ScIn2Cl5 [C2/c, #15]
functional: HSE06
theoretical E_g^dir: 3.09 eV

K2PtCl6-type K2SiH6
functional: HSE06
theoretical E_g^dir: 3.61 eV

Cu2MgGeTe4 [I-42m, #121]
functional: HSE06
theoretical E_g^dir: 0.91 eV

CsAg3Te2 [C2/m]
functional: HSE06
theoretical E_g^dir: 1.08 eV

InSCl [Pmmn, #59]
functional: HSE06
theoretical E_g^dir: 2.62 eV
bandgap calculated with spin–orbit coupling (SOC): 2.62 eV

SrZn2P2 [P-3m1]
functional: HSE06
theoretical E_g^dir: 1.74 eV
bandgap calculated with spin–orbit coupling (SOC): 1.48 eV
calculated density: 4.49 g cm⁻³
decomposition energy (negative if stable): -103 meV/atom
measured: smallest direct gap 1.89 eV (powder, diffuse reflectance), band gap 1.7 eV (powder, diffuse reflectance)

β-Ga2O3 [C2/m, #12]
functional: HSE06
theoretical E_g^dir: 4.20 eV
bandgap calculated with spin–orbit coupling (SOC): 4.18 eV
measured: smallest direct gap 4.9 eV (β, ARPES), band gap 4.8 eV

Rb2Sn2S3 [I2_13, #199]
functional: HSE06
theoretical E_g^dir: 1.65 eV

AlSiCN [P3m1, #156]
functional: HSE06
theoretical E_g^dir: 5.28 eV

Zn2SnSiN4 [Pmn2_1, #31]
functional: HSE06
theoretical E_g^dir: 2.56 eV

Ra2La2O5 [Cmce]
functional: HSE06
theoretical E_g^dir: 4.65 eV
bandgap calculated with spin–orbit coupling (SOC): 4.40 eV
calculated density: 8.27 g cm⁻³
decomposition energy (negative if stable): 69 meV/atom

Li2BaTe2 [P-3m1, #164]
functional: HSE06
theoretical E_g^dir: 3.33 eV
bandgap calculated with spin–orbit coupling (SOC): 2.56 eV

lithiowodginite (LiTa3O8)
functional: HSE06
theoretical E_g^dir: 5.11 eV
bandgap calculated with spin–orbit coupling (SOC): 4.98 eV
calculated density: 8.16 g cm⁻³
decomposition energy (negative if stable): -5 meV/atom

wurtzite-derived Zn3MoN4
functional: HSE06
theoretical E_g^dir: 3.56 eV

AgCd2AlS4 [Pmn2_1, #31]
functional: HSE06
theoretical E_g^dir: 2.65 eV

Bi2(SeO3)2(SeO4) [C2/c, #15]
functional: r2SCANh
theoretical E_g^dir: 5.04 eV
bandgap calculated with spin–orbit coupling (SOC): 4.47 eV
calculated density: 6.02 g cm⁻³
decomposition energy (negative if stable): -22 meV/atom